Computed values

DFT (r2SCAN) run on RbNaZrF6 in P4/nmm finished: total magnetic moment per atom = 0.00 μB per atom
PBEsol+DMFT at 600 K, paramagnetic run on FeThS3 in Cmcm, double counting: following, kelvin: 600 finished: DMFT band gap in the paramagnetic phase = 1.1 eV, maximum single-axis long-lived local moment of the paramagnetic phase from DMFT = 3.7 Bohr magnetons, highest DMFT-calculated instantaneous local moment along the quantization axis = 3.80 Bohr magnetons
r2SCAN+rVV10 run on NaPd2AlO6 in Cm finished: total magnetic moment per atom = 0.00 μB per atom
DFT (PBE) run on chalcopyrite-type LiPN2 finished: cell volume per atom = 9.5 Å^3/atom [experiment: volume 9.31 Å³/atom (diffraction)]
r2SCAN+rVV10 run on MgV3O6 in R3 finished: cell volume per atom = 9.8 Å^3/atom
DFT (PBE) run on Cs2GaAlS4 in C2 finished: formation enthalpy = -1.21 eV atom⁻¹
DFT (PBE) run on LaMnGe3 in P63/mmc finished: cell volume per atom = 19.3 Å^3/atom
DFT (r2SCAN) run on Mn2ZnAs4 in Fd-3m finished: largest site-resolved magnetic moment = 3.10 Bohr magnetons, saturation magnetisation μ_0M_s = 0.47 T, abs((N_↑ − N_↓)/(N_↑ + N_↓)) at EF = 27 %, ferromagnetic stabilization energy relative to the lowest competing magnetic order = 44 meV per magnetic atom
DFT (r2SCAN) run on Zr3Pb in Pm-3n finished: cell volume per atom = 22.9 Å^3/atom
r2SCAN+rVV10 run on Tl3BiCl6 in P2_1/c finished: formation enthalpy = -1.24 eV atom⁻¹
DFT (r2SCAN) run on ScMn6Ge6 in P6/mmm finished: cell volume per atom = 14.2 Å^3/atom [experiment: volume 14.33 Å³/atom (diffraction)]
DFT (r2SCAN) run on GdMnAu2 in R-3m finished: formation enthalpy = -0.61 eV atom⁻¹
r2SCAN+U run on CrSi2O5 in Pmma finished: largest site-resolved magnetic moment = 2.95 Bohr magnetons, saturation magnetisation μ_0M_s = 0.00 T, ferromagnetic stabilization energy relative to the lowest competing magnetic order = -158 meV per magnetic atom
hybrid DFT (HSE06) run on copper chromium disulfide (CuCrS2) in R3m finished: calculated energy band gap = 1.53 eV [experiment: CuCrS2 (R3m): band gap 0.83 eV (nanostructure, UV-vis-NIR absorption)]
DFT (PBE) run on LiCuMn2O8(O2) in P1 finished: total magnetic moment per atom = 0.14 μB per atom
an optimally tuned hybrid with spin-orbit coupling run on TlPaF6 in R-3 finished: calculated energy band gap = 7.84 eV
r2SCAN+rVV10 run on plumbous oxide (PbO) in R3 finished: formation enthalpy = -1.23 eV atom⁻¹ [experiment: PbO (litharge, P4/nmm): formation enthalpy -217.3 kJ/mol (298 K)]
hybrid DFT (HSE06) run on YRhTe in F-43m finished: calculated energy band gap = 0.89 eV
r2SCAN+rVV10 run on Cs3Au3SbAs in P2_1/m finished: total magnetic moment per atom = 0.00 μB per atom
r2SCAN+rVV10 run on RaSrSF2 in P4/nmm finished: total magnetic moment per atom = 0.00 μB per atom
hybrid DFT (HSE06) run on Ta2SeI6 in P-1 finished: calculated energy band gap = 1.15 eV
DFT (r2SCAN) run on Pb3WO6 in R3 finished: total magnetic moment per atom = 0.00 μB per atom
diffusion Monte Carlo on cohesion (with LDA's fixed nodes, against r2SCAN+rVV10) run on (C3H10N)(BF4) in P2_1/m finished: diffusion Monte Carlo correction to the cohesive energy = 0.02 eV atom⁻¹
DFT (r2SCAN) run on Yb2FeP2 in Ibam finished: formation enthalpy = -1.12 eV atom⁻¹